Calculated properties

When rhombohedral Al2 As5 Ga2 In1 (No. 160) is calculated with DFT (PBE), the heat of formation is -0.36 eV per atom.
We ran DFT (PBE) on alpha-quartz silica and found that its heat of formation is -2.77 eV per atom. When it is measured, the formation enthalpy is -910.94 kJ/mol (alpha, 298 K).
When Si3C2Ge (I-4m2) is calculated with DFT (PBE) (remark: doubtful: it includes the strain energy of another functional's geometry), the heat of formation is 0.18 eV per atom.
When trigonal Al1 C1 Mo1 Ti1 (No. 164) is calculated with DFT (PBEsol), the heat of formation is -0.52 eV per atom.
When cubic Al1 Mo6 Pt1 (No. 200) is calculated with PET-OMat-S (machine-learned potential), the heat of formation is -0.20 eV per atom.
We ran r2SCAN+rVV10 on orthorhombic O4 Sn3 Zn1 (No. 65) (remark: doubtful: it includes the strain energy of another functional's geometry) and found that its heat of formation is -1.00 eV per atom.
We ran DFT (PBE) on trigonal Mo1 N2 Ti1 (No. 164) and found that its heat of formation is -1.03 eV per atom.
When w-aluminum nitride is calculated with r2SCAN meta-GGA (remark: doubtful: it includes the strain energy of another functional's geometry), the heat of formation is -1.69 eV per atom. In experiments on it, the formation enthalpy is -318 kJ/mol (298 K, Kubaschewski thermochemical tables).
When orthorhombic Bi2 Na2 O3 S1 (No. 44) is calculated with r2SCAN meta-GGA, the heat of formation is -1.22 eV per atom.
When monoclinic Hg7 S2 Te5 (No. 8) is calculated with MACE-MPA-0+D3(BJ) (machine-learned potential), the heat of formation is -0.11 eV per atom.
We ran DFT-LDA on orthorhombic Ba4 O8 Pb1 Sn1 (No. 65) and found that its heat of formation is -2.60 eV per atom.
When Ti2MoSi6 (C222) is calculated with PET-OMat-S (machine-learned potential), the heat of formation is -0.53 eV per atom.